Simulation summary

[GGA-PBE] c-BP, -4.5% uniaxial strain along [111]: computed E_g^dir = 2.895 eV [expt.: BP (F-43m): smallest direct gap = 4.25 eV (film, photo- and electroreflectance)]
[HSE06@PBE] F1 Rb2 Te2 Y1 [Cmmm, no. 65]: computed E_g^dir = 2.197 eV
[PBE0] Mg1 Na2 Se2 [Ibam, no. 72]: computed E_g^dir = 3.796 eV
[GGA-PBEsol] 3R-AgRhO2: computed E_g^dir = 0.645 eV
[HSE] ordered CdSe0.5Te0.5 [P3m1, no. 156], +3% biaxial strain in the (0001) plane: computed E_g^dir = 0.882 eV
[GW (G₀W₀@PBE)] CsCl-type RbCl: computed E_g^dir = 7.618 eV [expt.: RbCl (Fm-3m): band gap = 8.3 eV]
[HSE06@PBE] Ga2 O3 [R-3, no. 148]: computed E_g^dir = 4.590 eV [expt.: Ga2 O3 (β, C2/m): smallest direct gap = 4.9 eV (ARPES)]
[GW (G₀W₀@PBE)] SnSiO4 [Cmmm], on the lattice of SnGeO4: computed E_g^dir = 2.807 eV